Calculated properties

DFT-PBE run on NaCl-type TcN finished: crystal density = 9.351 g/cm^3, average nearest-neighbor distance = 2.150 angstrom, length of lattice vector a = 4.300 angstrom, minimum Tc–neighbor distance d_min = 2.150 angstrom
PBE+D3(BJ) run on Hf3V2Se8Te2 (P3m1), -0.75% uniaxial strain along [1-100] finished: length of lattice vector a = 3.606 angstrom, cell length c = 30.13 angstrom, crystal density = 7.420 g/cm^3, average nearest-neighbor distance = 2.621 angstrom, distance from vanadium to the closest atom in its first coordination shell = 2.526 angstrom, longest V bond length in the first coordination shell = 2.542 angstrom
PET-OMAD-S (machine-learned potential) run on W2C (P-31m), -1.5% biaxial strain in the (0001) plane finished: ΔE vs. the undeformed cell = 5.647 meV per atom, average of the two in-plane principal stresses (tension taken as positive) = -4.870 GPa
DFT-PBEsol run on Sn2PbSi (Pmm2) (remark: doubtful) finished: average DOS within approximately ±0.2 eV of the Fermi level = 0.101 states/eV per atom
optB88-vdW run on HfNI, 2D form, biaxial in-plane strain ε = +2% finished: calculated min. direct gap = 2.068 eV
PET-MAD-S 1.6 (machine-learned potential) run on CsLaAl2Ge2 (Pmm2) finished: E_f = -0.29 eV/atom
PET-OMat-S (machine-learned potential) run on Cd5S2Se2Te (I-4m2) finished: VRH shear modulus G = 15.73 GPa, aggregate Young's modulus Y (VRH) = 42.28 GPa, C11 = 71.80 GPa, C12 = 25.91 GPa, C13 = 38.87 GPa, C33 = 55.94 GPa
PET-OMat-S (machine-learned potential) run on YScAuGa (F-43m) finished: E_f = -0.70 eV/atom
DFT-PBEsol run on MgCu7O8 (Pm) finished: ⟨d_NN⟩ (Cu site, 4-fold coordination) = 1.934 angstrom
DFT-PBEsol run on Cu3Mn (Pmmm), -3% isotropic strain within the (001) plane finished: magnetization M = 0.00 μ_B/atom
DFT-PBEsol run on MnGa (P4/mmm), keeping the TiGa lattice finished: average nearest-neighbor distance = 2.779 angstrom, ⟨d_NN⟩ (Mn site, 12-fold coordination) = 2.781 angstrom
MS2 run on Sc3BPb (Pm-3m) finished: volume = 20.5 Å³/atom [measured: volume = 19.75 Å³/atom (diffraction)]
Stillinger-Weber (force field) run on Zn3SeTe2 (P3m1) finished: C44 = 22.29 GPa, Poisson's ratio from the Hill-averaged bulk and shear moduli = 0.324, polycrystalline P-wave velocity = 4.289 km/s, S-wave velocity of the polycrystalline material = 2.188 km/s, θ_D^el = 245.1 K
DFT-r2SCAN run on MnFe2NiB2 (Fmm2), strained +5.4% in shear between [100] and [010] finished: magnetization M = 1.19 μ_B/atom
DFT-PBE run on ScAlN2 (P3m1), on the lattice of GaAlN2 finished: average nearest-neighbor distance = 1.884 angstrom, ⟨d_NN⟩ (Sc site, 4-fold coordination) = 1.996 angstrom
MACE-MPA-0+D3(BJ) (machine-learned potential) run on K2HgTiTe4 (I-42m), -4.5% (001) biaxial strain, out-of-plane dimension fixed finished: lowest zone-center optical phonon frequency (negative if imaginary) = 19.51 cm-1
DFT-r2SCAN run on Fe3AuNi8 (Pmmm) finished: volume = 11.5 Å³/atom
PBE+U run on Mn3Al2VO8 (C2/m) finished: largest single-site spin moment (m_max) = 4.580 μ_B
rigid-ion Morse (force field) run on ZrTi3O8 (C222), -1.5% isotropic strain within the (010) plane finished: ΔE vs. the undeformed cell = 5.793 meV per atom, average of the two in-plane principal stresses (tension taken as positive) = -5.065 GPa
DFT-PBE run on ZrSnS4, 2D form, uniaxial ΔL/L_0 = -1% along the in-plane direction orthogonal to a shortest lattice vector finished: length of lattice vector a = 3.687 angstrom, b lattice parameter = 6.412 angstrom, average nearest-neighbor distance = 2.573 angstrom, height difference Δz between the highest and lowest atoms = 2.946 angstrom, distance from sulfur to the closest atom in its first coordination shell = 2.569 angstrom, longest S bond length in the first coordination shell = 2.637 angstrom
DFT-r2SCAN run on Ta3N5 (Imm2) finished: hole conductivity effective mass (directional harmonic mean) = 0.604 m_0
DFT-PBE run on Pb2ZrTiO6 (Fm-3m) finished: average electron effective mass = 0.70 m_0
DFT-PBE run on rhombohedral GeSe, under an applied pressure of 2 GPa finished: volume = 22.5 Å³/atom [measured: GeSe (Pnma) at ambient pressure: volume = 22.91 Å³/atom (diffraction)]
SCAN run on InGaSbAs (R3m) finished: average DOS within approximately ±0.2 eV of the Fermi level = 0.108 states/eV per atom
DFT-PBEsol run on BaCaMoWO8 (I-4) finished: E_f = -2.61 eV/atom
PET-MAD-S 1.6 (machine-learned potential) run on Au2CuSn (P21/m) (remark: without LO-TO splitting) finished: highest phonon wavenumber at q = 0 (without LO–TO splitting) = 175 cm-1
DFT-PBEsol run on SnPtS4 (Imma), strained +1.5% in shear between [100] and [010] finished: average nearest-neighbor distance = 2.410 angstrom, distance from tin to the closest atom in its first coordination shell = 2.552 angstrom, longest Sn bond length in the first coordination shell = 2.580 angstrom
DFT-PBE run on Pb2ZnSSe2 (I-4m2) finished: crystal density = 5.649 g/cm^3, average nearest-neighbor distance = 2.698 angstrom, length of lattice vector a = 4.391 angstrom, cell length c = 20.43 angstrom, ⟨d_NN⟩ (Pb site, 4-fold coordination) = 2.912 angstrom
PBE+D3(BJ) run on BaTl2 (P63/mmc) finished: E_f = -0.42 eV/atom
SevenNet-0 (machine-learned potential) run on FeCoPdMn (Pmmm) (remark: doubtful: it relaxed to a cell whose proportions differ from the given one's by over 8%) finished: B_0 = 191 GPa
GFN1-xTB (tight binding) run on In2Ga2Al3P7 (I-4m2), ε_[001] = -3%, uniaxial finished: volume = 22.7 Å³/atom
DFT-PBE run on CaPbTi2O6 (I4mm) (remark: without LO-TO splitting) finished: highest phonon wavenumber at q = 0 (without LO–TO splitting) = 800 cm-1